Within HSE06@PBE, beta-BiI (+3% uniaxial strain parallel to [100]) is found to have a calculated energy band gap of 1.0 eV. Experimentally, BiI (C2/m) has a band gap of 0.12 eV (at 316 K, by angle-resolved photoemission, on a single crystal).
monoclinic ScAlO3 (space group Cm) (at the lattice parameters of InAlO3) was studied in rSCAN, where its calculated energy band gap equals 3.5 eV.
Within DFT (LDA), tetragonal La2Bi (space group I4/mmm) ((001) biaxial strain, ε = +2.25%) is found to have a calculated energy band gap of 0.0 eV.
Within DFT-PBEsol, orthorhombic KAlRu2O6 (space group Imm2) ((001) biaxial strain, ε = +0.5%) is found to have a calculated energy band gap of 0.0 eV.
Within DFT-PBEsol, monoclinic ZrPtP2Cl2 (space group Pm) (remark: doubtful: the gap is so narrow that the bands may be crossed or inverted) is found to have a calculated energy band gap of 0.1 eV.
monoclinic H4MgZnO4 (space group C2/m) (+0.75% uniaxial strain parallel to [010]) was studied in HSE06@PBE, where its calculated energy band gap equals 5.0 eV.
trigonal In2AlSb3 (space group P3m1) was studied in DFT (LDA), where its calculated energy band gap equals 0.2 eV.
Within RPBE, orthorhombic Sr3HfTi2O9 (space group Cmmm) ((001) biaxial strain, ε = +2%) is found to have a calculated energy band gap of 2.2 eV.
monoclinic InSe ((001) biaxial strain, ε = +3.6%) was studied in vdW-DF-cx, where its calculated energy band gap equals 0.0 eV. As measured, unstrained InSe (phase not stated) has a band gap of 1.3 eV (298 K, direct, bulk).
Within HSE06@PBE, trigonal In2AlP2As (space group P3m1) (P = 1.5 GPa) is found to have a calculated energy band gap of 1.5 eV.
tetragonal ordered Ga0.8Al0.2As (space group I-4) (-2.4% (001) biaxial strain, out-of-plane dimension fixed) was studied in DFT-HSE06, where its calculated energy band gap equals 1.9 eV. When Ga0.8Al0.2As (alloy, F-43m) is measured, the band gap is 1.7 eV (film, host layers of quantum well solar cell).
MgCr6Al2GaAs3 (space group P-6m2) was studied in DFT (LDA), where its calculated energy band gap equals 0.0 eV.
monoclinic ordered Sn1.5Ge1.5N4 (space group Pm) ((001) biaxial strain, ε = +0.75%) was studied in DFT-PBEsol, where its calculated energy band gap equals 0.7 eV.
hexagonal BN (space group P-6m2) (-2.4% (0001) biaxial strain, out-of-plane dimension fixed) was studied in r2SCAN+rVV10, where its calculated energy band gap equals 5.0 eV. As measured, unstrained BN (P-6m2) has an optical gap of 6.04 eV (deep-UV cryogenic micro-photoluminescence of the exciton).
antiperovskite MgCCo3 (ferromagnetically ordered) was studied in DFT-r2SCAN, where its calculated energy band gap equals 0.0 eV.
Within HSE06@PBE, orthorhombic Pb2SbNbO6 (space group Amm2) ((001) biaxial strain, ε = +1.2%) is found to have a calculated energy band gap of 1.2 eV.
Within optB88-vdW, trigonal ordered MoS1.25Se0.75 (space group P3m1) is found to have a calculated energy band gap of 0.5 eV.
tetragonal VFeNiSi (space group I-4m2) (P = 12 GPa) was studied in DFT-PBE, where its calculated energy band gap equals 0.0 eV.
tetragonal InGaAl2N4 (space group P-42m) was studied in PBE0, where its calculated energy band gap equals 3.8 eV.
Within WC, Ir2NiSi6 (space group I4/mmm) is found to have a calculated energy band gap of 0.0 eV.
Within DFT (LDA), normal spinel Mg2SnO4 (space group Fd-3m) is found to have a calculated energy band gap of 2.2 eV.
A freestanding sheet of SbVTe4 was studied in DFT (LDA), where its calculated energy band gap equals 0.0 eV.
orthorhombic RuCoNiSi6 (space group Imm2) (P = 8 GPa) was studied in DFT-PBEsol, where its calculated energy band gap equals 0.0 eV.
tetragonal In2TlAlSb4 (space group P-4m2) was studied in DFT-PBE, where its calculated energy band gap equals 0.0 eV.